We ran LDA on PbFeMn2 (P4/mmm) (remark: doubtful: it relaxed to a cell whose proportions differ from the given one's by over 8%) and found that its magnetic moment per atom is 1.5 Bohr magnetons per atom.
When Ca2MnO3 (Immm) is calculated with PBEsol+SOC, the magnetic moment per atom is 0.5 Bohr magnetons per atom.
When Mg2Sc2MoWO8 (C2/m) (-1.5% uniaxial strain along [010]) is calculated with r²SCAN (remark: not the ground state), the magnetic moment per atom is 0.0 Bohr magnetons per atom.
We ran GGA-PBEsol on Zn2Ni3Ca (P6/mmm) (on the lattice of CaNi3Al2) and found that its magnetic moment per atom is 0.0 Bohr magnetons per atom.
When OsAlCl6 (R-3m) (on the lattice of OsTlCl6) is calculated with HSE12, the magnetic moment per atom is 0.1 Bohr magnetons per atom.
We ran GGA-PBEsol on YCrF6 (R-3) and found that its magnetic moment per atom is 0.4 Bohr magnetons per atom.
When Mn3Fe2 (P4/mmm) is calculated with LDA, the magnetic moment per atom is 1.3 Bohr magnetons per atom.
When wolframite WNiO4 (+2% biaxial strain in the (001) plane, other dimensions held) is calculated with TASK (remark: not the ground state), the magnetic moment per atom is 0.3 Bohr magnetons per atom.
We ran PBEsol+SOC on Fe2As2O7 (C2/m) and found that its magnetic moment per atom is 0.7 Bohr magnetons per atom.
When Mn2OsC6As6 (P-31m) is calculated with HISS, the magnetic moment per atom is 0.7 Bohr magnetons per atom.
Experimentally, unstrained Fe3Ge (cubic L1_2 (ε1), Pm-3m) has a saturation moment per atom of 1.65 μB (0 K). We ran LAK on Fe3Ge (Pm-3m) (-1.6% biaxial strain in the (001) plane) and found that its magnetic moment per atom is 2.0 Bohr magnetons per atom.
Experiment gives unstrained Pt3V (I4/mmm) a saturation moment per atom of 0.025 μB (4.2 K, high-field magnetization to 150 kOe). We ran r²SCAN on D022 Pt3V (I4/mmm) (+2% biaxial strain in the (100) plane) and found that its magnetic moment per atom is 0.3 Bohr magnetons per atom.
We ran GAM on ScMnFe2Co2 (Imm2) and found that its magnetic moment per atom is 1.9 Bohr magnetons per atom.
When Mn2Zn2S3Te (Pm) is calculated with GGA-PBEsol, the magnetic moment per atom is 0.0 Bohr magnetons per atom.
In experiments on unstrained InCoMn2 (F-43m), the saturation moment per atom is 0.475 μB (polycrystal, 5 K, SQUID). We ran HISS on InCoMn2 (F-43m) (-1.5% biaxial strain in the (111) plane) (remark: not the ground state) and found that its magnetic moment per atom is 2.7 Bohr magnetons per atom.
When CoFe2 (P-3m1) (+3% biaxial strain in the (0001) plane, other dimensions held) is calculated with HSE, the magnetic moment per atom is 2.5 Bohr magnetons per atom.
When TaFe2Ge (Fm-3m) is calculated with r²SCAN, the magnetic moment per atom is 0.3 Bohr magnetons per atom.
We ran LDA+SOC on MgFeO2 (P4/mmm) and found that its magnetic moment per atom is 0.9 Bohr magnetons per atom.
We ran r2SCAN+rVV10 on WVSe3Te (P3m1) and found that its magnetic moment per atom is 0.2 Bohr magnetons per atom.
When Pt8CuMn (P4/m) is calculated with GGA-PBEsol (remark: not the ground state), the magnetic moment per atom is 0.4 Bohr magnetons per atom.
When Fe6ZnGe (P4/mmm) is calculated with LDA (VWN), the magnetic moment per atom is 1.7 Bohr magnetons per atom.
We ran rVV10 on C2CuN2S2 (P2_1/c) and found that its magnetic moment per atom is 0.1 Bohr magnetons per atom.
When Co6RhPd3 (Amm2) is calculated with BEEF-vdW, the magnetic moment per atom is 1.2 Bohr magnetons per atom.
When CrMnB2 (Amm2) (on the lattice of WCrB2) is calculated with HISS (remark: doubtful: the cells may be in different spin or electronic states, so their differences needn't come from the stated change), the magnetic moment per atom is 0.8 Bohr magnetons per atom.